| formula | space group | case | method | volume [Å³ per atom] | lab value |
|---|---|---|---|---|---|
| MgCuInTe3 | Cm, monoclinic | - | GGA-PBEsol | 30.8 | - |
| Rh3IrAl4 | P4/mmm, tetragonal | pressure: 5 GPa | PET-MAD-S 1.6 (machine-learned potential) | 13.0 | - |
| GaAsO4 | P21/c, monoclinic | - | r²SCAN | 9.5 | GaAsO4 (P3121): volume 13.63 Å³/atom (293 K, diffraction) |
| Pd5Mg | C2/m, monoclinic | - | r²SCAN | 15.1 | - |
| C6H6S6 | P21/c, monoclinic | pressure: 4.5 GPa | MACE-MPA-0+D3(BJ) (machine-learned potential) | 11.7 | C6H6S6 (P21/c) at ambient pressure: volume 14.51 Å³/atom (293 K, diffraction) |
| In2SSe2 | P-3m1, trigonal | - | rev-vdW-DF2 | 25.1 | - |
| Hf4CO | Cmmm, orthorhombic | - | r²SCAN | 15.8 | - |
| SrSbVO5 | P-1, triclinic | -2% (100) biaxial strain | SevenNet-0 (machine-learned potential) | 15.9 | - |